Crystal & Symmetry & System & Theory & Remark & Result & measured \\
\hline
SnGe3S4 & Pm & - & DFT (PBE) & - & calculated band gap 0.96 eV & Ge0.75Sn0.25S (Pnma): band gap 1.4 eV (nanostructure, diffuse reflectance) \\
AsBaCdF & P4/nmm, #129 & - & HSE06@PBE & - & calculated smallest direct gap 1.639 eV & - \\
F$_{4}$GaNa & I$\bar{4}$m2, #119 & - & revPBE & - & volume 15.0 Å³/atom & - \\
FePdRhSn & F$\bar{4}$3m, #216 & under an applied pressure of 15 GPa & DFT (PBE) & - & volume 14.5 Å³/atom & - \\
YbSi & Cmcm & -0.8% uniaxial strain along [100] & r2SCAN meta-GGA & - & lattice constant a 4.457 Å; lattice constant b 10.56 Å; lattice constant c 3.874 Å; density 7.326 g/cm³; mean distance to the nearest neighbour 2.734 Å; shortest distance from Si to its first shell of neighbours 2.425 Å & YbSi (Cmcm): a = 4.19, c = 3.77 Å (on the paper's own axes); unstrained YbSi (Cmcm): density 8.169 g/cm³ (X-ray) \\
24R-CSi & R3m, #160 & biaxially strained by +2% in the (0001) plane & vdW-DF & - & calculated smallest direct gap 3.082 eV & unstrained CSi (cubic, F-43m): smallest direct gap 6.0 eV (300 K) \\
NbS$_{4}$W & Cm, #8 & - & GFN1-xTB (tight binding) & - & density of states within about 0.2 eV of the Fermi level 0.711 states/eV per atom & - \\
Mg2SnGeO6 & Cm & -1.5% biaxial strain in the (100) plane & PET-OMat-S (machine-learned potential) & - & energy relative to the unstrained cell 3.405 meV/atom; mean in-plane stress, positive in tension -3.068 GPa & - \\
ordered Hg$_{0.5}$Zn$_{0.5}$ & P4/mmm, #123 & - & DFT-LDA & - & bulk modulus 77 GPa & - \\
Si$_{4}$TaW & C2/m, #12 & biaxially strained by +2.4% in the (010) plane & DFT (PBE) & - & lattice constant a 8.860 Å; lattice constant b 3.192 Å; lattice constant c 6.672 Å; density 9.059 g/cm³; mean distance to the nearest neighbour 2.666 Å; shortest distance from Si to its first shell of neighbours 2.658 Å & - \\
AlLa$_{2}$O$_{6}$Sc & P4/mmm, #123 & under an applied pressure of 2 GPa & r2SCAN meta-GGA & - & change in volume -1.037 % & - \\
Ruddlesden–Popper Sr3V2O7 & I4/mmm & -1% uniaxial strain along [001] & DFT (PBEsol) & - & lattice constant a 3.805 Å; lattice constant c 19.99 Å; density 5.471 g/cm³; mean distance to the nearest neighbour 2.067 Å; shortest distance from V to its first shell of neighbours 1.902 Å; longest distance from V to its first shell of neighbours 1.958 Å & unstrained Sr3V2O7 (tetragonal, I4/mmm): a = 3.839, c = 20.25 Å (polycrystal, powder X-ray diffraction) \\
KO$_{8}$Rb$_{2}$V & I$\bar{4}$2m, #121 & - & DFT-LDA & doubtful & hole mass (harmonic mean over directions) 3.841 m_e & - \\
NaLaPb2O6 & I-42m & on the lattice of NaLaSn2O6 & mBJ & - & hole mass (harmonic mean over directions) 0.649 m_e & - \\
Ca2PF & R-3m & - & DFT-LDA & - & calculated band gap 0.91 eV & - \\
Co$_{3}$Fe & Pm$\bar{3}$m, #221 & - & r2SCAN meta-GGA & - & volume 11.1 Å³/atom & - \\